Calculated properties

Task: estimate the r2SCAN result for 6H-LiBa3Ir2O9.
Answer: formation energy from the elements -2.00 eV/atom

Task: estimate the BEEF-vdW, on RPBE's structures result for a (010)-oriented Sr3Ni2In3 surface (Cmcm) (slab: large).
Answer: H adsorption energy (BEEF-vdW) -0.36 eV

Task: estimate the r²SCAN+rVV10 result for a (11-20)-oriented ScAlN2 surface (P63mc).
Answer: ionization potential 5.07 eV

Task: estimate the r²SCAN+rVV10 result for ZrSnI6 (P-31c).
Answer: formation energy from the elements -0.88 eV/atom

Task: estimate the r2SCAN result for Ba3FeN3 (P63/m).
Answer: cell volume per atom 22.6 Å³ per atom

Q: What does r²SCAN+D4 give for HoSbTe3 (R-3m)?
A: The G is 16 GPa and the E-modulus is 39 GPa.

Q: What does r2SCAN give for a (101)-oriented SrSnS3 surface (Pnma)?
A: The specific surface energy is 0.47 J m⁻².

Q: What does the study of adsorption in HSE06+D4 (starting from r²SCAN+rVV10's structures) give for a (001)-oriented surface of thorium nitride bromide (ThNBr) (P4/nmm)?
A: The HSE06+D4 adsorption energy of hydrogen is 2.14 eV.

Q: What does r2SCAN give for a (100)-oriented Li2Ga3SbO8 surface (P4332)?
A: The ionization potential is 6.53 eV.

Q: What does r²SCAN+rVV10, averaged at 300 K give for CaSmAlO4 (I4mm)?
A: The mean hole effective mass mh* is 1.25 m_e.

Task: estimate the r²SCAN+rVV10 result for PuNi2Si2 (I4/mmm).
Answer: cell volume per atom 14.8 Å³ per atom

Q: What does r2SCAN give for Ca3Hf2O7 (Ccce)?
A: The formation energy from the elements is -3.50 eV/atom.

In experiments on SrCu2O2 (I41/amd), the band gap is 3.3 eV (298 K) and the optical gap is 3.34 eV (at an unstated temperature, by spectroscopic ellipsometry, on a polycrystal).
Q: What does HSE06 give for SrCu2O2 (I41/amd)?
A: The calculated minimum vertical gap between the valence and conduction bands is 3.12 eV and the calculated band-gap energy (incl. SOC) is 3.08 eV.

Task: estimate the r2SCAN result for NiZnSb (F-43m).
Answer: magnetization M 0.00 μB per atom

Q: What does r2SCAN give for BaAuSn3 (I4mm)?
A: The formation energy from the elements is -0.56 eV/atom.

Q: What does r2SCAN give for Nb2NiSi2 (Immm)?
A: The magnetization M is 0.00 μB per atom.

Q: What does the study of doping limits (r²SCAN+rVV10, against HSE06's band edges) give for Zn3TeSe2 (Cc)?
A: The n-type doping limit (E_CBM − EF) is 0.103 eV and the p-type doping limit above the VBM is -0.41 eV.

Task: estimate the r²SCAN+rVV10 result for the (100) surface of pyrite-type GeN2 (Pa-3).
Answer: ionization potential 5.21 eV

Task: estimate the r2SCAN result for tricalcium tellurate (Ca3TeO6) (R-3).
Answer: formation energy from the elements -2.62 eV/atom

Task: estimate the r2SCAN result for LaIr3Ge2 (P6/mmm).
Answer: G 103 GPa and E-modulus 263 GPa

Q: What does r2SCAN give for gadolinium orthoniobate (GdNbO4) (C2/c)?
A: The lowest optical phonon frequency ω_opt(Γ) is 116 cm^-1.

Task: estimate the r²SCAN+U result for Gd3CuO6 (Cmc21).
Answer: bulk elastic modulus 134 GPa

Q: What does r2SCAN give for Sc4Fe3Ga16 (P4/mmm) (remark: with most of the surface rearranged)?
A: The elongation ratio of the Wulff shape is 1.06, the flatness of the Wulff polyhedron is 1, the average surface energy γ_avg of the Wulff particle is 1.139 J m⁻², the formation energy of a 5 nm nanoparticle is -0.238 eV/atom and the equilibrium crystal shape (ECS) sphericity Ψ is 0.94.

Task: estimate the an estimate of Ce³⁺'s light (r²SCAN+U ΔSCF and a learned potential's force constants, scaled to measurement) result for CaAl2Se2S2 (Cccm).
Answer: estimated Ce³⁺ 5d→4f emission energy 2.98 eV